In2TeS (space group Fmmm) (+2% biaxial strain in the (100) plane) was studied in mBJ, where its theoretical smallest direct gap equals 0.460 eV.

monoclinic Li$_{4}$Mg (space group C2/m) (-3% equibiaxial strain in (001)) was studied in rev-vdW-DF2, where its volume equals 19.7 Å³/atom.

Within PBEsol, SnSi3C4 (space group P-43m) (-0.5% biaxial strain in the (111) plane) is found to have a lowest optical phonon at the zone centre (negative if imaginary) of 217.4 cm⁻¹, a mean electronic relative permittivity of 7.994 and a long-wavelength refractive index (mean over directions) of 2.827.

CeCdCuO4 (space group I4mm) (+0.5% uniaxial strain along [110]) was studied in r2SCAN, where its density of states within about 0.2 eV of the Fermi level equals 0.121 states/eV per atom, its energy relative to the unstrained cell equals 0.222 meV/atom and its uniaxial stress, positive in tension equals 1.402 GPa.

Within PBE+U, monoclinic Na$_{2}$Mn$_{2}$TeO$_{6}$ (space group C2/m) is found to have a lattice constant a of 5.621 Å, a lattice constant b of 9.368 Å, a lattice constant c of 5.888 Å and a β of the conventional cell of 109.3 °.

orthorhombic HfSi$_{2}$N$_{4}$ (space group Imma) was studied in GFN1-xTB (tight binding), where its theoretical band gap equals 0.81 eV.

Within PET-OMat-S (machine-learned potential), Hf2RuNb2N5 (space group R3m) is found to have an elastic constant C44 of 136.1 GPa, a Poisson's ratio (Hill average) of 0.311, a longitudinal speed of sound in a polycrystal of 6.154 km/s, a transverse speed of sound in a polycrystal of 3.221 km/s and an elastic Debye temperature of 481.7 K.

InAl2P3 (space group P3m1) (-1% uniaxial strain along [1-100]) was studied in LDA, where its theoretical band gap equals 1.02 eV.

Measurements on unstrained WO3 (P21/c) find a band gap of 2.7 eV (indirect). ReO3-type tungsten trioxide (uniaxial strain ∥ [001]: -2%) was studied in GW (G₀W₀@LDA), where its theoretical band gap equals 1.20 eV.

hexagonal gallium(II) sulfide (GaS) (space group P$\bar{6}$m2) (-1.5% equibiaxial strain in (0001)) was studied in LDA, where its energy relative to the unstrained cell equals 4.820 meV/atom and its mean in-plane stress, positive in tension equals -2.345 GPa.

tetragonal FePtNi (space group I4mm) was studied in r2SCAN, where its theoretical band gap equals 0.00 eV.

tetragonal Al$_{5}$P$_{3}$As$_{2}$ (space group I$\bar{4}$m2) was studied in PBE, where its formation energy equals -0.57 eV/atom.

Within LDA, cubic cadmium aluminate (CdAl$_{2}$O$_{4}$) (space group Fd$\bar{3}$m) (constrained to the ZnAl$_{2}$O$_{4}$ lattice) is found to have a theoretical smallest direct gap of 3.390 eV.

Within r2SCAN, HfNbN2 (space group Cm) (-1% biaxial strain in the (001) plane) is found to have a lattice constant a of 16.19 Å, a lattice constant b of 3.110 Å, a lattice constant c of 5.620 Å, a density of 11.22 g/cm³, a mean distance to the nearest neighbour of 2.194 Å and a shortest distance from N to its first shell of neighbours of 2.161 Å.

Within r2SCAN, monoclinic zirconium germanate (ZrGeO$_{4}$) (space group P2$_{1}$/c) is found to have a theoretical band gap of 3.20 eV.

Within PW91, tetragonal ZrCrN$_{2}$ (space group P4/mmm) (constrained to the ZrTiN$_{2}$ lattice) is found to have a net magnetic moment of 0.72 μB/atom.

Within optB86b-vdW, GaBAsSb (space group R3m) is found to have a volume of 20.8 Å³/atom.

orthorhombic Si$_{3}$CGe$_{2}$ (space group Imm2) (+4.5% biaxial strain parallel to (001), zero out-of-plane strain) was studied in PBE+SOC, where its theoretical band gap equals 0.00 eV.

Within r²SCAN+D3(BJ), hexagonal WMo$_{3}$Se$_{8}$ (space group P$\bar{6}$m2) (+4.5% [0001]/[11$\bar{2}$0] shear strain) is found to have a lowest optical phonon at the zone centre (negative if imaginary) of 10.72 cm⁻¹, a mean electronic relative permittivity of 12.72 and a long-wavelength refractive index (mean over directions) of 3.567.

Experimentally, unstrained SiC (R3m) has a volume of 10.36 Å³/atom (diffraction). Within EDIP (force field), 4H-silicon carbide (space group P6$_{3}$mc) (-2.4% equibiaxial strain in (0001)) is found to have a volume of 10.0 Å³/atom.

rhombohedral Si$_{2}$C$_{3}$ (space group R3m) was studied in rVV10 (remark: doubtful), where its density of states within about 0.2 eV of the Fermi level equals 0.147 states/eV per atom.

tetragonal SnCdSe$_{2}$ (space group P4/mmm) was studied in PBE, where its density of states within about 0.2 eV of the Fermi level equals 0.196 states/eV per atom and its mean Fermi velocity equals 7.015 10⁵ m/s.

In the lab, unstrained TiO2 (anatase, I41/amd) shows a smallest direct gap of 3.98 eV (experiment quoted from earlier work). Within GW (G₀W₀@PBE), tetragonal titanium dioxide (TiO$_{2}$) (space group P4$_{2}$/nmc) (constrained to the HfO$_{2}$ lattice) is found to have a theoretical smallest direct gap of 3.190 eV.

Experimentally, unstrained ZnS (β, zincblende, F-43m) has a band gap of 3.84 eV. 10H-zinc sulfide (uniaxial strain ∥ [0001]: -2.4%) was studied in LDA, where its theoretical band gap equals 2.02 eV.

Measurements on KBr (Fm-3m) find a highest zone-centre phonon of 115 cm⁻¹ (film, far-infrared transmission). Within MACE-MPA-0 (machine-learned potential), KBr (space group Pm-3m) (remark: without LO-TO splitting) is found to have a highest zone-center phonon frequency of 77 cm-1.

Within PBE+D3(BJ), WS3 (space group P-421m) is found to have a lattice constant a of 11.32 Å, a lattice constant c of 3.740 Å, a density of 3.882 g/cm³, a mean distance to the nearest neighbour of 2.175 Å, a shortest distance from S to its first shell of neighbours of 2.130 Å and a longest distance from S to its first shell of neighbours of 2.310 Å.

Within PBE, C15 LuRh2 (space group Fd-3m) is found to have a density of states within about 0.2 eV of the Fermi level of 0.587 states/eV per atom.

hexagonal InAlSn$_{4}$As$_{2}$ (space group P$\bar{6}$m2) was studied in vdW-DF2 (remark: doubtful: it includes the strain energy of another functional's geometry), where its formation energy equals 0.28 eV/atom.

orthorhombic Sc$_{4}$GaN$_{5}$ (space group Immm) was studied in PBEsol (remark: doubtful), where its mean electronic relative permittivity equals 10.76 and its long-wavelength refractive index (mean over directions) equals 3.280.

SnGeSeTe (space group R3m) (+1.5% biaxial strain in the (0001) plane) was studied in PBEsol, where its strain normal to the (0001) plane equals -1.564 %.

orthorhombic CuGaCl$_{4}$ (space group Cmmm) was studied in HSE06, where its theoretical band gap equals 1.43 eV.

Within PBEsol, BaSn2PAs (space group P4mm) is found to have a volume of 33.1 Å³/atom.